Q: What does r2SCAN+rVV10 give for tetragonal SrCaBi [No. 129]?
A: The Bi 6s orbital occupancy per atom is 1.8, the Bi 6s-band center vs. EF (occupied states) is -11.07 eV, the Bi 6p orbital occupancy per atom is 4.9 and the Bi 6p-band center vs. EF (occupied states) is -2.57 eV.

Q: What does r2SCAN meta-GGA give for CaPd5Si [P4/mmm]?
A: The volume-specific absorption cross-section σ_abs/V of a small sphere in H₂O (400–700 nm) is 16 μm²/μm³ and the volume-specific absorption cross-section σ_abs/V of a small sphere in H₂O (700–1350 nm) is 5.3 μm²/μm³.

Task: estimate the r2SCAN meta-GGA result for tetragonal SrMgSF2 [No. 99].
Answer: formation enthalpy -3.21 eV/atom

Q: What does r2SCAN meta-GGA give for Hf3TiCu2 [P4mm]?
A: The real part of the relative permittivity at 633 nm is 2.6 and the imaginary part of the relative permittivity at 633 nm is 23.

Task: estimate the r2SCAN meta-GGA result for hexagonal YCo2Ga3 [No. 191].
Answer: Ga-site Vzz -10.3 ×10²¹ V/m², EFG asymmetry parameter η at the Ga site 0.47, Ga quadrupolar coupling constant CQ (absolute value) 42.6 MHz and position of the highest-frequency peak in the gallium NQR spectrum 22.1 MHz

Q: What does r2SCAN+rVV10 give for Cs5K3Cl8 [R-3m]?
A: The average net Bader charge per Cs atom is 0.85 e, the average net Bader charge per K atom is 0.86 e and the average net Bader charge per Cl atom is -0.85 e.

Q: What does r2SCAN meta-GGA give for stishovite (SiO2) [No. 136]?
A: The Si-site Vzz is 1.88 ×10²¹ V/m², the EFG asymmetry parameter η at the Si site is 0.54, the O-site Vzz is -11.2 ×10²¹ V/m², the EFG asymmetry parameter η at the O site is 0.16, the O quadrupolar coupling constant CQ (absolute value) is 6.94 MHz and the position of the highest-frequency peak in the oxygen NQR spectrum is 2.07 MHz.
In experiments on SiO2 (P41212), the field gradient asymmetry is 0.125 (for O) and the quadrupole coupling is 5.3 MHz (for O, for ¹⁷O).

Task: estimate the r2SCAN+rVV10 result for triclinic Tl4Nb2S11 [No. 2].
Answer: formation enthalpy -0.66 eV/atom

Task: estimate the r2SCAN meta-GGA result for tetragonal CaVRh2 [No. 123].
Answer: product of resistivity and electron mean free path along the least favourable axis 20.1 ×10⁻¹⁶ Ω m² and spin polarisation of the current -34 %

Task: estimate the r2SCAN meta-GGA result for orthorhombic Ag2Au2Al [No. 36].
Answer: L* 87, color coordinate a* -1, CIE 1976 b* coordinate 4 and colour coordinate C* (CIELAB) 4

Q: What does r2SCAN+rVV10 give for Ca2RhAl [R3m]?
A: The formation enthalpy is -0.46 eV/atom.

Task: estimate the r2SCAN+rVV10 result for monoclinic Tl2AgPbBr6 [No. 14].
Answer: V/N 31.5 Å^3/atom

Task: estimate the r2SCAN meta-GGA result for V6W5Al [Cmmm].
Answer: Drude plasma energy ħΩ_p 3.78 eV, vF,rms 2.86 ×10⁵ m/s, interconnect figure of merit ρλ 11.1 ×10⁻¹⁶ Ω m², ωp,min 3.11 eV, highest plasma frequency ωp in any direction 4.29 eV and resistivity–mean free path product along the best axis 9.38 ×10⁻¹⁶ Ω m²

Q: What does HSE06 hybrid DFT give for 4H-GaSe?
A: The theoretical minimum direct band gap is 1.87 eV and the theoretical band gap with SOC is 1.85 eV.
Experimentally, GaSe (P63mc) has a band gap of 2.3 eV (film, 3 layers, 77 K, scanning tunnelling spectroscopy) and a band gap of 3.5 eV (film, 1 layer, 77 K, scanning tunnelling spectroscopy).

Q: What does r2SCAN+rVV10 give for orthorhombic PrTeI [No. 59]?
A: The electron effective mass parallel to the layers is 0.35 m_e, the n-type DOS effective mass is 0.53 m_e, the effective conduction band density of states (300 K) is 9.6e+18 cm⁻³, the ΔE to next CB is 0.06 eV, the hole effective mass is 0.24 m_e and the hole effective mass parallel to the layers is 0.16 m_e.

Task: estimate the r2SCAN+U result for beta-Ni2As2O7 [C2/m].
Answer: Ni 3d orbital occupancy per atom 8.2, barycentre of the filled part of the Ni 3d band referenced to the valence band edge Ev -2.19 eV, As 4s orbital occupancy per atom 0.5, barycentre of the filled part of the As 4s band referenced to the valence band edge Ev -8.98 eV, As 4p orbital occupancy per atom 1.2 and barycentre of the filled part of the As 4p band referenced to the valence band edge Ev -5.27 eV